| Crystal | Symmetry | Case | Functional | Remark | Calculated bandgap [eV] | expt. |
|---|---|---|---|---|---|---|
| AlInN2 | Cm | +0.75% (001) biaxial strain | vdW-DF2 | - | 1.47 | Al0.5In0.5N (alloy, wurtzite, P63mc): optical gap 2.56 eV (film, sputtered on sapphire, degenerate n-type 10^20-10^21 cm-3, Burstein-Moss shifted) |
| cubic barium zirconium oxide | - | - | PBE0 | - | 5.46 | band gap 4.74 eV (cubic perovskite, UV-visible transmittance) |
| Pt3NbS4Se4 | P3m1 | - | DFT-r2SCAN | - | 0.00 | - |
| wurtzite lithium fluoride | - | pressurized to 6 GPa | DFT-PBE | - | 8.21 | LiF (Fm-3m) at ambient pressure: band gap 13.6 eV (direct, at zone centre) |
| orthorhombic calcium dichloride | Pnnm | +2.4% (010) biaxial strain | DFT-PBEsol | - | 5.24 | unstrained CaCl2 (Pnnm): band gap 10.5 eV (single crystal, XPS and quantum yield) |
| reidite (zirconium(IV) silicate) | - | +1% (001) biaxial strain | DFT-PBE | - | 4.09 | unstrained ZrSiO4 (I41/amd): band gap 7.1 eV (estimate from synchrotron-excited luminescence spectra) |
| WMo2S6 | Cm | -0.75% uniaxial strain along [010] | GFN1-xTB (tight binding) | - | 1.35 | - |
| Pb5SSeTe3 | I4mm | - | LAK | - | 0.91 | - |
| ZrFeH2 | Cmcm | - | DFT-PBEsol | - | 0.00 | - |
| rock-salt caesium chloride | Fm-3m | +1% (001) biaxial strain | GLLB-SC | - | 9.28 | unstrained CsCl (Pm-3m): band gap 8.2 eV |
| SrSiSb | R3 | at 1 GPa | DFT-PBE | - | 0.00 | - |
| SnSi2C3 | P3m1 | - | RPBE+D3 | - | 0.54 | - |
| YScN2 | R-3m | - | SCAN | - | 0.37 | - |
| TaNbSe2S2I4 | - | 2D sheet, +3% in-plane uniaxial strain perpendicular to the shortest lattice vector, other dimensions fixed | DFT-PBEsol | - | 1.35 | - |
| HfSnS4 | - | 2D sheet, constrained to the TiSnS4 lattice | AM05 | doubtful: the gap is so narrow that the bands may be crossed or inverted | 0.04 | - |
| ScGe2SbS5 | - | 2D sheet | DFT-PBEsol | - | 0.82 | - |
| Li4Zn4AsP3 | P-43m | - | DFT-r2SCAN | - | 1.34 | - |
| Na2ZnS2 | Ibam | - | DFT (LDA) | - | 2.51 | - |
| Mg2SnSiO6 | R3 | constrained to the Mg2GeSiO6 lattice | PBEsol0 | - | 6.37 | - |
| zinc aluminate spinel | - | +3% (001) biaxial strain | HSE06@PBE | - | 5.43 | - |
| InGaSeTe | R3m | +1.5% (0001) biaxial strain | PBE+D3(BJ) | - | 0.17 | - |
| MgCdS2 | R-3m | +1.5% biaxial strain in the (0001) plane, other dimensions held | PBE0@PBE | - | 2.95 | - |
| Pb3ZnTe4 | R-3m | - | DFT-PBEsol | - | 0.00 | - |
| CdZn3S4 | P3m1 | [0001] axis strained uniaxially by +1.6% | PBEsol0 | - | 3.08 | Cd0.25Zn0.75S (alloy, P63mc): band gap 3.2 eV (film, optical absorption) |